Calculated properties

We ran r2SCAN+U on perovskite LaTiO₃ (Pnma) and found that its V/N is 12.6 Å3/atom. As measured, it has a volume of 12.52 Å³/atom (diffraction).
When Ba₂CuTa₃O₁₀ (P4/mmm) is calculated with r2SCAN+rVV10, the net magnetic moment μ is 0.00 μ_B/atom.